Computed values

crystal	space group	system	method	remark	average volume per atom [A^3/atom]	experimental value
AgIn<sub>3</sub>As<sub>2</sub>S<sub>2</sub>	P-4m2, #115	at p = 3 GPa	DFT (r2SCAN)	-	25.3	-
fluorine	R-3m, #166	-	DFT (LDA)	doubtful: the pseudopotential, basis or grid may have caused an error	11.1	-
TiV<sub>4</sub>W	F-43m, #216	-2% equibiaxial strain in (001)	HSEsol	-	13.5	-
orthorhombic ZrGeSiN4	Imma	-	DFT (r2SCAN)	-	10.7	-
NbWVC<sub>3</sub>	Amm2, #38	-	MS-B86bl	-	10.4	-
LaLuCu<sub>2</sub>O<sub>2</sub>Se<sub>2</sub>	P4mm, #99	-	hybrid DFT (HSE06)	-	17.2	-
AlPS3Se	P1	-0.8% biaxial strain in the (001) plane	DFT (r2SCAN)	-	23.7	-
Li<sub>2</sub>TiN<sub>2</sub>	P-3m1, #164	+2.4% uniaxial strain parallel to [1-100]	rev-vdW-DF2	-	9.0	-
AgHgPS<sub>4</sub>	Pc, #7	-	DFT (LDA)	-	20.2	-
KIrTe2	P-3m1	-	AM05	-	28.1	-
NbMoSSe<sub>3</sub>	P3m1, #156	-	optPBE-vdW	-	21.6	-
Cu<sub>3</sub>SbS<sub>4</sub>	P-43m, #215	-	DFT (PBEsol)	-	19.0	Cu3SbS4 (I-42m): volume = 19.55 Å³/atom (diffraction)
Mg<sub>2</sub>Cu<sub>6</sub>C	Fm-3m, #225	-	HSE12	-	12.7	-
InGa<sub>2</sub>AlO<sub>6</sub>	R-3, #148	at p = 10 GPa	DFT (PBEsol)	-	10.0	-
A15 Ta<sub>3</sub>Au	-	+1% equibiaxial strain in (001)	HSE12	-	18.0	unstrained Ta3Au (Pm-3n): volume = 17.78 Å³/atom (diffraction)
BeSe	P-3m1	-	DFT (LDA)	-	17.5	-